Computed values

Calculations on Fe₄PtPd (F4̄3m, cubic) with GGA-PBEsol yield a lattice constant a of 6.653 Å, a density of 11.84 g/cm³, a mean distance to the nearest neighbour of 2.485 Å, a shortest distance from Pt to its first shell of neighbours of 2.758 Å and a longest distance from Pt to its first shell of neighbours of 2.881 Å.
With r2SCAN+D3(BJ), we obtain for C₁₀H₆O₆ (C2/c, monoclinic) (6 GPa) a lattice constant a of 11.97 Å, a lattice constant b of 6.294 Å, a lattice constant c of 9.526 Å, a density of 2.090 g/cm³, a mean distance to the nearest neighbour of 1.171 Å and a longest distance from O to its first shell of neighbours of 1.365 Å. Measurements on C10H6O6 (C2/c) find a = 13.226, b = 6.747, c = 10.358 Å (296 K, X-ray diffraction, on the paper's own axes).
With HSE, we obtain for PbMg₅Se₄Te₂ (P3m1, trigonal) a lattice constant a of 4.396 Å, a lattice constant c of 21.95 Å, a density of 4.068 g/cm³ and a mean distance to the nearest neighbour of 2.644 Å.
Calculations on Ga₃Al₃P₂Sb₄ (Cm, monoclinic) with r²SCAN yield a lattice constant a of 7.257 Å, a lattice constant b of 12.56 Å, a lattice constant c of 7.262 Å, a density of 4.463 g/cm³, a mean distance to the nearest neighbour of 2.486 Å and a β of the conventional cell of 109.4 °.
Calculations on CS14 (R-3m) (at 2 GPa) with HSE06+D3 yield a lattice constant a of 10.44 Å, a lattice constant c of 11.10 Å, a density of 2.190 g/cm³, a mean distance to the nearest neighbour of 1.933 Å, a shortest distance from S to its first shell of neighbours of 1.541 Å and a longest distance from S to its first shell of neighbours of 2.031 Å. Experiment gives CS14 (R-3m) at ambient pressure a = 10.668, c = 11.551 Å (diffraction).
Calculations on W₃VS₆Se₂ (P3m1, trigonal) (4 GPa) with r2SCAN+D3(BJ) yield a lattice constant a of 3.165 Å, a lattice constant c of 23.89 Å, a density of 7.633 g/cm³, a mean distance to the nearest neighbour of 2.397 Å, a shortest distance from S to its first shell of neighbours of 2.318 Å and a longest distance from S to its first shell of neighbours of 2.399 Å.
With r²SCAN, we obtain for CoPd₂PtTe₆ (R3̄, rhombohedral) a lattice constant a of 6.947 Å, a lattice constant c of 16.69 Å, a density of 8.803 g/cm³, a mean distance to the nearest neighbour of 2.619 Å, a shortest distance from Co to its first shell of neighbours of 2.572 Å and a longest distance from Co to its first shell of neighbours of 2.572 Å.
Calculations on Rh₄CuNiAl₆ (C2/m, monoclinic) with r²SCAN yield a lattice constant a of 8.407 Å, a lattice constant b of 5.884 Å, a lattice constant c of 6.754 Å, a density of 7.409 g/cm³, a mean distance to the nearest neighbour of 2.546 Å and a β of the conventional cell of 111.0 °.
Calculations on C₆H₄BrNO₂ (P1̄, triclinic) (1.5 GPa) with HSE06+D3 yield a lattice constant a of 3.720 Å, a lattice constant b of 5.710 Å, a lattice constant c of 14.42 Å, a density of 2.260 g/cm³, a mean distance to the nearest neighbour of 1.206 Å and a mean distance from the Br site to its first shell of neighbours of 1.884 Å.
With HSE, we obtain for Ba₂Cu₂Cd₂S₅ (C2/m, monoclinic) a lattice constant a of 14.69 Å, a lattice constant b of 4.121 Å, a lattice constant c of 9.283 Å, a density of 5.079 g/cm³, a mean distance to the nearest neighbour of 2.533 Å and a β of the conventional cell of 113.7 °.
Calculations on lead telluride (P6₃/mmc, hexagonal) (optimized from the NiAs prototype) with r²SCAN yield a lattice constant a of 4.545 Å, a lattice constant c of 7.929 Å, a density of 7.840 g/cm³, a mean distance to the nearest neighbour of 3.288 Å and a shortest distance from Pb to another atom of 3.288 Å. In experiments on PbTe (altaite, Fm-3m), the density is 8.2 g/cm³ (specific gravity).
Calculations on InAlN₂ (P4̄m2, tetragonal) (2 GPa) with r²SCAN yield a lattice constant a of 3.280 Å, a lattice constant c of 4.703 Å, a density of 5.573 g/cm³, a mean distance to the nearest neighbour of 1.968 Å and a mean distance from the N site to its 4 nearest neighbours of 2.024 Å.
Calculations on alpha-nitrogen (Pa3̄, cubic) (8 GPa) with HSE06+D3 yield a lattice constant a of 4.735 Å, a density of 1.753 g/cm³, a mean distance to the nearest neighbour of 1.099 Å, a shortest distance from N to its first shell of neighbours of 1.099 Å, a longest distance from N to its first shell of neighbours of 1.099 Å and a change in volume of -37.77 %. Experimentally, N (cubic, Pa-3) at ambient pressure has a = 5.66 Å. Experimentally, N2 (solid, Pa-3) at ambient pressure has a density of 1.026 g/cm³ (solid, low temperature).
Calculations on corundum-type Mg₄Ta₂O₉ (P3̄c1, trigonal) (-1% biaxial strain parallel to (112̄0)) with GGA-PBEsol yield a lattice constant a of 5.130 Å, a lattice constant c of 13.87 Å, a density of 6.281 g/cm³, a mean distance to the nearest neighbour of 1.960 Å, a shortest distance from O to its first shell of neighbours of 1.901 Å and a longest distance from O to its first shell of neighbours of 2.190 Å. When unstrained Mg4Ta2O9 (Nb2Mn4O9 type, P-3c1) is measured, a = 5.17, c = 14.143 Å.
Calculations on ZnAl₂SnO₆ (R3, rhombohedral) (R3 ordered phase, 46% dissimilar pairs) with HSE yield a lattice constant a of 4.987 Å, a lattice constant c of 13.72 Å, a density of 5.631 g/cm³ and a mean distance to the nearest neighbour of 1.903 Å.
Calculations on stannite copper cadmium tin sulfide ([110] axis strained uniaxially by -0.5%) with HSE yield a lattice constant a of 5.603 Å, a lattice constant c of 10.95 Å, a density of 4.700 g/cm³, a mean distance to the nearest neighbour of 2.376 Å, a shortest distance from Sn to its first shell of neighbours of 2.415 Å and a longest distance from Sn to its first shell of neighbours of 2.416 Å. In experiments on unstrained Cu2CdSnS4 (stannite, I-42m), a = 5.586, c = 10.834 Å (300 K). In experiments on unstrained Cu2CdSnS4 (tetragonal, I-42m), the density is 4.75 g/cm³.
Calculations on Ag₅Cu₃ (P2/m, monoclinic) (+0.8% biaxial strain parallel to (001)) with r²SCAN yield a lattice constant a of 6.992 Å, a lattice constant b of 2.847 Å, a lattice constant c of 6.995 Å, a density of 9.946 g/cm³, a mean distance to the nearest neighbour of 2.612 Å and a shortest distance from Cu to its first shell of neighbours of 2.478 Å.
Calculations on Nb₅Se₄ (I4/m, tetragonal) with r²SCAN yield a lattice constant a of 9.945 Å, a lattice constant c of 3.448 Å, a density of 7.600 g/cm³, a mean distance to the nearest neighbour of 2.639 Å, a shortest distance from Se to its first shell of neighbours of 2.612 Å and a longest distance from Se to its first shell of neighbours of 2.853 Å. Experimentally, it has a = 9.868, c = 3.447 Å (Ti5Te4 type, single crystal, single-crystal X-ray diffraction).
Calculations on MgSn₃PbSe₅ (Cm, monoclinic) ([001] axis strained uniaxially by -0.5%) with HSE yield a lattice constant a of 13.99 Å, a lattice constant b of 4.209 Å, a lattice constant c of 10.37 Å, a density of 6.140 g/cm³, a mean distance to the nearest neighbour of 2.837 Å and a shortest distance from Mg to its first shell of neighbours of 2.746 Å.
With r2SCAN+D3(BJ), we obtain for CH₇N₇O₄ (Pc, monoclinic) a lattice constant a of 3.390 Å, a lattice constant b of 7.283 Å, a lattice constant c of 13.79 Å, a density of 1.772 g/cm³, a mean distance to the nearest neighbour of 1.116 Å and a β of the conventional cell of 94.55 °. In the lab, it shows a = 3.599 Å (single crystal, 293 K, single-crystal X-ray diffraction, on the paper's own axes).
With GGA-PBEsol, we obtain for MgLa2FeO6 (C2/m) (at 6 GPa) a lattice constant a of 9.274 Å, a lattice constant b of 5.337 Å, a lattice constant c of 5.428 Å, a density of 6.893 g/cm³ and a mean distance to the nearest neighbour of 1.974 Å.
With HSE, we obtain for Al5Ga3N8 (C222) (+0.75% uniaxial strain along [100]) a lattice constant a of 5.844 Å, a lattice constant b of 8.186 Å, a lattice constant c of 5.807 Å, a density of 5.454 g/cm³, a mean distance to the nearest neighbour of 2.022 Å and a shortest distance from Ga to its first shell of neighbours of 2.055 Å.
With GGA-PBEsol, we obtain for Al₃P₂As (P3m1, trigonal) a lattice constant a of 3.917 Å, a lattice constant c of 9.597 Å, a density of 2.836 g/cm³, a mean distance to the nearest neighbour of 2.382 Å, a shortest distance from Al to its first shell of neighbours of 2.369 Å and a longest distance from Al to its first shell of neighbours of 2.454 Å.
With r²SCAN, we obtain for TaNbN₂ (Imm2, orthorhombic) (+0.8% biaxial strain parallel to (001)) a lattice constant a of 2.970 Å, a lattice constant b of 5.812 Å, a lattice constant c of 5.081 Å, a density of 11.43 g/cm³, a mean distance to the nearest neighbour of 2.232 Å and a shortest distance from N to its first shell of neighbours of 2.231 Å.
With r²SCAN, we obtain for LaPdSi2 (Cmcm) (+1.5% biaxial strain in the (001) plane) a lattice constant a of 4.415 Å, a lattice constant b of 17.34 Å, a lattice constant c of 4.185 Å, a density of 6.249 g/cm³, a mean distance to the nearest neighbour of 2.643 Å and a shortest distance from Si to its first shell of neighbours of 2.436 Å.
Calculations on As2Se3 (C2/m) with HSE06+D3 yield a lattice constant a of 13.76 Å, a lattice constant b of 3.704 Å, a lattice constant c of 9.501 Å, a density of 5.324 g/cm³, a mean distance to the nearest neighbour of 2.457 Å and a β of the conventional cell of 94.85 °. As measured, it has a = 13.37, b = 3.73, c = 9.31 Å (powder, diffraction, on the paper's own axes). As measured, As2Se3 (amorphous) has a density of 4.55 g/cm³.
Calculations on H3PO4 (Cm) (at 4 GPa) with HSE06+D3 yield a lattice constant a of 5.459 Å, a lattice constant b of 6.130 Å, a lattice constant c of 4.455 Å, a density of 2.518 g/cm³, a mean distance to the nearest neighbour of 1.104 Å and a shortest distance from H to its first shell of neighbours of 0.974 Å. In experiments on H3PO4 (phase not stated) at ambient pressure, the density is 2.021 g/cm³ (195 K, gas volumetry).
With r²SCAN, we obtain for K₂BaIrO₅ (Immm, orthorhombic) (2 GPa) a lattice constant a of 3.828 Å, a lattice constant b of 5.861 Å, a lattice constant c of 12.44 Å, a density of 5.806 g/cm³, a mean distance to the nearest neighbour of 2.186 Å and a shortest distance from Ir to its first shell of neighbours of 1.914 Å.
With r2SCAN+rVV10, we obtain for Sn3O4 (P21/c) (-0.75% uniaxial strain along [001]) a lattice constant a of 8.141 Å, a lattice constant b of 4.871 Å, a lattice constant c of 5.719 Å, a density of 6.177 g/cm³, a mean distance to the nearest neighbour of 2.068 Å and a shortest distance from O to its first shell of neighbours of 2.063 Å.
Calculations on TiZnAl (P6₃/mmc, hexagonal) ([11̄00] axis strained uniaxially by -2%) with r²SCAN yield a lattice constant a of 4.192 Å, a lattice constant c of 5.900 Å, a density of 5.125 g/cm³, a mean distance to the nearest neighbour of 2.551 Å, a shortest distance from Zn to its first shell of neighbours of 2.420 Å and a longest distance from Zn to its first shell of neighbours of 2.443 Å.
Calculations on Ta2WB6 (R-3m) (-1% uniaxial strain along [11-20]) with r²SCAN yield a lattice constant a of 5.291 Å, a lattice constant c of 10.09 Å, a density of 12.51 g/cm³, a mean distance to the nearest neighbour of 1.948 Å, a shortest distance from W to its first shell of neighbours of 2.420 Å and a longest distance from W to its first shell of neighbours of 2.432 Å.
Calculations on PdNiGe₂ (P2₁/m, monoclinic) ([001] axis strained uniaxially by -3.6%) with r²SCAN yield a lattice constant a of 5.596 Å, a lattice constant b of 3.577 Å, a lattice constant c of 5.833 Å, a density of 8.829 g/cm³, a mean distance to the nearest neighbour of 2.387 Å and a shortest distance from Pd to its first shell of neighbours of 2.499 Å.